{"compound": "ordered Mg0.5Hg0.5Ag", "space_group": "I-4m2, No. 119", "method": "r2SCAN", "atomic volume [Å³/atom]": 18.5}
{"compound": "Al(NO3)3·6H2O", "space_group": "C2/c", "method": "HSE06", "atomic volume [Å³/atom]": 9.9, "expt.": "volume = 9.63 Å³/atom (diffraction)"}
{"compound": "Al2MgO4", "space_group": "Imma, No. 74", "method": "r2SCAN", "atomic volume [Å³/atom]": 9.3, "expt.": "Al2MgO4 (Fd-3m): volume = 9.87 Å³/atom (diffraction)"}
{"compound": "Os2Zr4N", "space_group": "Fd-3m, No. 227", "method": "r2SCAN", "atomic volume [Å³/atom]": 17.0}
{"compound": "W4ZnCu3O16", "space_group": "P1, No. 1", "method": "r²SCAN+U", "atomic volume [Å³/atom]": 11.1}
{"compound": "Hg4Se3S", "space_group": "P-43m", "method": "r²SCAN+rVV10", "atomic volume [Å³/atom]": 28.1}
{"compound": "ordered Ga0.5Al0.5As0.5P0.5", "space_group": "Cc, No. 9", "method": "r2SCAN", "atomic volume [Å³/atom]": 21.6}
{"compound": "GaCo3Fe2", "space_group": "P-3m1, No. 164", "method": "r2SCAN", "atomic volume [Å³/atom]": 11.4}
{"compound": "IrFeO4", "space_group": "P2/c, No. 13", "method": "r2SCAN", "atomic volume [Å³/atom]": 10.2}
{"compound": "silver subfluoride (Ag2F)", "space_group": "P-3m1, No. 164", "method": "r2SCAN", "atomic volume [Å³/atom]": 14.8, "expt.": "volume = 14.56 Å³/atom (diffraction)"}
{"compound": "AgLaOS", "space_group": "P4/nmm, No. 129", "method": "HSE06", "atomic volume [Å³/atom]": 18.8, "expt.": "volume = 18.53 Å³/atom (diffraction)"}
{"compound": "ScAsTe", "space_group": "P4/nmm, No. 129", "method": "r2SCAN", "atomic volume [Å³/atom]": 22.4}